First-principles data

* InGaAlSb3 (Pm), Cd substituting for Al (site 2 of 2), 1 in 4: HSE06 hybrid DFT (remark: doubtful: it includes the strain energy of another functional's geometry) energy of substitution 0.90 eV
* CuInSnTe₂Se₂ (P1): HSE06 hybrid DFT calculated energy gap 1.13 eV
* Ta2Mo (I4/mmm), neutral Ta-on-Mo antisite, 27-atom cell, Ta-rich: r2SCAN+SOC E_f 0.22 eV
* Ta₄MoS₁₀ (R3m), vanadium dopant on a Ta site (site 4 of 4), doped with 8.33% vanadium: r2SCAN+D3(BJ) (remark: doubtful) D(E) averaged from about 0.4 eV below to about 0.4 eV above E_F 0.424 states/eV per atom, spin polarisation of the electronic states near the Fermi level -4.76 %, total magnetization of the cell 2.881 μ_B
* Y₂IrNi (Fm3̄m), Hf dopant on an Y site, 1 of 16 replaced: r2SCAN+rVV10+SOC D(E) averaged from about 0.4 eV below to about 0.4 eV above E_F 0.553 states/eV per atom
* AgSnInSe3 (Cmcm), (110) surface, 11.3 Å film: DFT-LDA (remark: doubtful: it includes the strain energy of another functional's geometry) surface formation energy 0.48 J/m^2
* (112̄0) DyAgPb surface (P6₃mc), d_slab = 4.8 Å: DFT (PBEsol) average nearest-neighbor distance 2.961 Å, separation of the film's two opposite outermost atomic planes 2.872 Å, shortest interatomic distance 2.918 Å
* Nb₅Te₄ (I4/m): HSE06 hybrid DFT D(E) averaged from about 0.4 eV below to about 0.4 eV above E_F 0.443 states/eV per atom
* BaP₂O₄H₄ (Ccce), F dopant on an O site, 1 of 16 replaced: r2SCAN+D4 (remark: doubtful: it includes the strain energy of another functional's geometry) energy of substitution 1.68 eV
* In2Ga4As3Sb3 (P31m), Si substituting for As, 1 in 9: SCAN+rVV10 (remark: doubtful: it includes the strain energy of another functional's geometry) energy of substitution 1.18 eV
* NiCl₂ (nickel dichloride) (P6₃mc), 2D sheet, layer count 1: rVV10 (remark: doubtful) average electron effective mass 1.34 m₀
* TiRh₃ (Pm3̄m), Bi dopant on a Ti site, doped with 25% bismuth: HSE06 hybrid DFT D(E) averaged from about 0.4 eV below to about 0.4 eV above E_F 0.474 states/eV per atom
* InAl4As3Sb2 (C2), (100) surface, 18.8 Å film: HSE06 hybrid DFT calculated min. direct gap 1.192 eV
* BaAu (Pnma): MACE-MPA-0 (machine-learned potential) V/N 34.6 Å³/atom [observed: volume 32.83 Å³/atom (diffraction)]
* Pb₇S₂Se₂Te₃ (C2/m), neutral Te-on-Se antisite defect, 42-atom simulation cell, with respect to the elemental phases: r2SCAN meta-GGA E_f 0.44 eV
* Rh2CoSe6 (C2/m), (110) surface, 3.6 Å film: DFT (PBEsol) average nearest-neighbor distance 2.300 Å, separation of the film's two opposite outermost atomic planes 2.228 Å, shortest interatomic distance 2.260 Å